DFT results

We ran PBE on a nanosheet of 2H-WSSe (3-layer) and found that its m_h* (harmonic average over directions) is 0.969 m_0.
When PbCdSnTeSe2 [Cm] is calculated with PBEsol, the E_mix (ref. PbCdSnTe3 and PbCdSnSe3, both Cm) is 8.472 meV atom⁻¹.
We ran PBE+U+D3(BJ) on the Pb_{In} defect in 2H-CuInO2 (1 of 8 replaced) (remark: doubtful) and found that its total spin moment m_s of the cell is 0.122 μ_B and its highest spin moment of any atom is 0.022 μ_B.
We ran SevenNet-l3i5 (machine-learned potential) on the Bi_{Te} defect in PbSnSTe [R3m] (1 of 7 replaced) and found that its substitution energy E_sub is 1.0 eV.
When ordered Na0.75Li0.25F [Pm-3m] is calculated with HSE06+D3(BJ), the computed E_g is 8.9 eV.
When the Au_{Ni} defect in half-Heusler LuNiBi (dopant: Au, 12.5%) is calculated with PBEsol, the lattice parameter a is 6.365 Å, the avg. dopant–NN distance (8 neighbors) is 2.855 Å and the relative change in volume per atom is 2.605 %.
When ordered GaSe0.5S0.5 [Cm] is calculated with PBE+D3(BJ), the m_h* (harmonic average over directions) is 0.310 m_0.
We ran MACE-MPA-0+D3(BJ) (machine-learned potential) on a sheet of WMoSe4 [Pmmn] (1 layer) and found that its cleavage energy E_cl is 0.5 J/m2.
We ran SevenNet-l3i5 (machine-learned potential) on ScInAl2O6 [P-3m1] and found that its G_VRH is 90.54 GPa, its Young's modulus (Voigt–Reuss–Hill average) is 233.7 GPa, its elastic stiffness c11 is 288.3 GPa, its elastic stiffness c12 is 144.4 GPa, its elastic stiffness c13 is 129.2 GPa and its elastic stiffness c33 is 292.3 GPa.
We ran PBEsol on NbMoAs4 [C2/m] and found that its computed E_g is 0.0 eV.
When a nanosheet of 2H-WS2 (5-layer) is calculated with PW91, the EA is 4.1 eV. Experiment gives WS2 (R3m) an electron affinity of 3.62 eV (film, 1 layer, inverse photoemission with UPS).
When a sheet of Sb2Se3 [Pnma] (2 layers) is calculated with HSE06@PBE, the EA is 4.0 eV. In the lab, Sb2Se3 (Pnma) shows an electron affinity of 4.15 eV.
We ran LDA (VWN) on a sheet of HfZrSe2Te2 [P2/m] (1 layer) and found that its electronic DOS in a window of about ±0.2 eV centered on the Fermi energy is 0.201 states/eV per atom.
We ran PBEsol on L10 PdNi and found that its cell volume per atom is 13 Å^3/atom.
When AlBN2 [Amm2] is calculated with LDA (remark: doubtful: it relaxed to a cell whose proportions differ from the given one's by over 8%), the cell volume per atom is 10 Å^3/atom.
When the (100) face of Cd2HgTe3 [I-4m2] (film thickness 7.1 Å) is calculated with r2SCAN+D4, the ionization energy is 5.4 eV.
When a nanosheet of BiSbTe3 [R3m] (2-layer) is calculated with LDA, the m_e* is 0.08 m_0.
When the (11-20) face of ordered Cd0.5Zn0.5S [R3m] (film thickness 6.0 Å) is calculated with PBEsol, the ionization energy is 6.0 eV.
When HfCoGa [P-62m] is calculated with MS2, the electronic DOS in a window of about ±0.4 eV centered on the Fermi energy is 0.639 states/eV per atom.
We ran PBEsol on InBi [P4/nmm] (remark: doubtful) and found that its electronic DOS in a window of about ±0.2 eV centered on the Fermi energy is 0.278 states/eV per atom.
We ran rev-vdW-DF2 on ordered W0.5Mo0.5Te2 [Pmmn] and found that its lattice parameter a is 3.536 Å, its b is 14.08 Å, its c-axis lattice parameter is 6.126 Å, its volumetric mass density is 8.604 g/cc, its mean distance to the closest neighbouring atom is 2.733 Å and its mean layer spacing is 7.042 Å.
When K2AlInTe4 [I-42m] is calculated with PBEsol, the compression modulus is 20 GPa.
When ordered Ba0.5Ca0.5Si2 [C222_1] is calculated with PET-MAD-S 1.6 (machine-learned potential) (remark: without LO-TO splitting), the highest-frequency Γ mode without LO–TO splitting is 417 cm^-1.
We ran r2SCAN+D3(BJ) on a nanosheet of MgAl2H8 [P-3m1] (2-layer) and found that its ionization energy is 8.1 eV.
When the (001) surface of CrB-type CaSi [Cmcm] (5.8 Å film) is calculated with r2SCAN+D3(BJ) (remark: doubtful: it includes the strain energy of another functional's geometry), the surface energy per unit area is 1.1 J/m2.
When TiW [Cmmm] is calculated with SCAN, the electronic DOS in a window of about ±0.4 eV centered on the Fermi energy is 1.196 states/eV per atom.
We ran rev-vdW-DF2 on a nanosheet of PbSe [Cmcm] (1L) and found that its mean distance to the closest neighbouring atom is 2.823 Å, its vertical height h between the lowest and highest atoms is 2.861 Å and its lattice parameter a is 4.375 Å.
When MgO is calculated with revTPSS, the computed E_g is 4.9 eV. When it is measured, the band gap is 7.8 eV.
We ran PBEsol+D3 on a nanosheet of ε-GaTe (1L) (remark: doubtful: it includes the strain energy of another functional's geometry) and found that its heat of formation is -0.2 eV atom⁻¹.
We ran HSE06 on the (010) face of TiGeO4 [Cmmm] (film thickness 9.6 Å) and found that its computed E_g is 2.3 eV.
When the F_{i}^{×} defect in GeSi2N4 [Pm] (28-atom host supercell) is calculated with PBEsol, the largest atomic shift in the host crystal is 0.397 Å.
When a nanosheet of PtTe [R-3m] (1L) is calculated with r2SCAN+rVV10, the WF is 4.8 eV.